Simulation summary

When GaInP2 (space group P-4m2) is calculated with PET-OMAD-S (machine-learned potential), the formation energy per atom is -0.28 eV per atom.

We ran PET-OMAD-S (machine-learned potential) on Al<sub>3</sub>P<sub>2</sub>Sb (space group P3m1, #156) and found that its formation energy per atom is -0.36 eV per atom.

We ran rSCAN on GaAlSb2 (space group P-4m2) (+2.4% biaxial strain in the (001) plane, other dimensions held) (remark: doubtful) and found that its electron effective mass m* is 0.04 mₑ.

When zincblende gallium monoarsenide (+1.5% uniaxial strain along [001]) is calculated with GGA-PBE, the volume per atom is 23.9 Å³ per atom. When unstrained GaAs (F-43m) is measured, the volume is 22.59 Å³/atom (diffraction).

We ran PET-OMat-S (machine-learned potential) on hexagonal La2O3 (space group P-3m1) (+2.4% biaxial strain in the (0001) plane) and found that its volume per atom is 16.9 Å³ per atom. In experiments on unstrained La2O3 (Ia-3), the volume is 18.62 Å³/atom (diffraction).

When Ba2AlTaO6 (space group Fm-3m) is calculated with GGA-PBEsol, the formation energy per atom is -3.16 eV per atom.

When SnSi<sub>3</sub> (space group P3m1, #156) is calculated with GGA-PBEsol, the Debye temperature from elastic constants is 389.4 K.

We ran GGA-PBEsol on CsCl-type PdCa (space group Pm-3m) and found that its ρ is 5.830 g/cm^3, its mean nearest-neighbor separation is 3.004 Å, its lattice parameter a is 3.468 Å and its mean bond length between the Ca site and its 8 nearest neighbours is 3.004 Å. In the lab, it shows a = 3.518 Å (cP2).